With r²SCAN, we obtain for ScCuBa2O4 (P4/mmm, tetragonal) a bulk elastic modulus of 97 GPa.
With a learned potential, at 300 K with vibrations, on a structure that the potential relaxed and DFT didn't, we obtain for hexagonal VSi2 a volume at 300 K from a machine-learned potential including vibrational effects of 12.75 Å3/atom. Experiment gives it a volume of 12.82 Å³/atom (diffraction).
With r²SCAN, we obtain for Dy3Cu2Ga3 (Cmcm) a density ρ of 8.62 g/cm3, an energy relative to competing phases of 19 meV atom⁻¹ and a N(E_F) of 0.56 per eV per atom.
With r²SCAN, we obtain for CoP2 (P21/c, monoclinic) a theoretical energy band gap of 0.56 eV. As measured, it has a band gap of 0.34 eV (powder, temperature dependence of resistivity).
Calculations on the (221) surface of P (C2/m) with r2SCAN+rVV10 yield an E_surf of 0.15 J m⁻².
Calculations on In2La5 (Ibam, orthorhombic) with r²SCAN yield a mean atomic volume of 33.7 Å3/atom.
Calculations on the (103) BiY2O2 surface (I4/mmm, tetragonal) with r2SCAN+rVV10 yield an E_vac − E_F of 3.64 eV.
With r²SCAN, we obtain for Ti6O2N3 (C2/m) a surface energy of the most stable facet and termination of 1.49 J m⁻² and a work function of the most stable termination of the lowest-energy surface of 2.66 eV.
With the study of a defect in HSE06 (with r2SCAN's lattice and size correction), we obtain for the fluorine interstitial (F_i) in InZn3AgS5 (P1, triclinic) a HSE06 donor charge transition level below the conduction band minimum of 1.79 eV, a HSE06 defect acceptor level above the VBM of 0.66 eV and a distance of the deepest charge transition level from the closer band edge, calculated with HSE06 of 0.66 eV.
With r²SCAN, we obtain for RbBi4Se7 (C2/m) a G-modulus of 13 GPa and a modulus of elasticity in tension of 32 GPa.
Calculations on Fe2Ba2LiN3 (C2/c, monoclinic) with r²SCAN yield a mean atomic volume of 17.2 Å3/atom.
With r²SCAN, we obtain for Ru2NbSm (P4/mmm, tetragonal) a G-modulus of 57 GPa and a modulus of elasticity in tension of 153 GPa.
With HSE06, we obtain for PrLiO2 (P21/c, monoclinic) (remark: 4f levels left out) a theoretical minimum direct band gap of 5.27 eV.
With r²SCAN, we obtain for GaIn3O6 (R-3, rhombohedral) a mean atomic volume of 12.2 Å3/atom.
With r²SCAN, we obtain for interstitial Cu in Sr8Al7 (P213) a Cu–host binding energy for a single guest atom of -0.14 eV, an excess volume of the cell with one added Cu atom over the pristine cell of -6.5 Å³ and a ΔM_tot of the cell on adding one Cu atom of -0.82 μ_B.
With r²SCAN, we obtain for the (001) FeSm2SrSe5 surface (I4/mcm, tetragonal) an E_surf of 0.51 J m⁻².
With HSE06, we obtain for AlInAg2Te2Se2 (C2, monoclinic) a theoretical minimum direct band gap of 1.50 eV and a theoretical band gap including spin-orbit coupling of 1.33 eV.
With r²SCAN, we obtain for the (103) ThCr2Si2-type Co2LaSi2 surface an E_vac − E_F of 3.64 eV.
With HSE06, as a correction to r2SCAN+rVV10, we obtain for the (110) AlIn7As8 surface (F-43m, cubic) an IP_HSE06 of 5.27 eV and a depth of the HSE06 conduction band edge below the vacuum level at the most stable surface of 4.39 eV.
Calculations on the (01-11) surface of NiVTe2 (P-3m1) with r²SCAN yield an E_surf of 0.46 J m⁻².
Calculations on WFe2O6 (Pbcn, orthorhombic) with PBEsol with ACBN0's U's yield a site-averaged ACBN0 Hubbard correction U for the p manifold of the anion with the highest electronegativity of 5.8 eV.
Calculations on Co(H2PO2)Cl·H2O (Pbca, orthorhombic) with r2SCAN+rVV10 yield a mean atomic volume of 11.1 Å3/atom. Experiment gives it a volume of 11.50 Å³/atom (diffraction).
Calculations on MoW2 (Fmmm, orthorhombic) with r²SCAN yield an enthalpy of formation of 0.00 eV per atom.
Calculations on the (11-3) Ga3Cu2Y surface (C2/m, monoclinic) with r2SCAN+rVV10 yield an E_vac − E_F of 4.20 eV.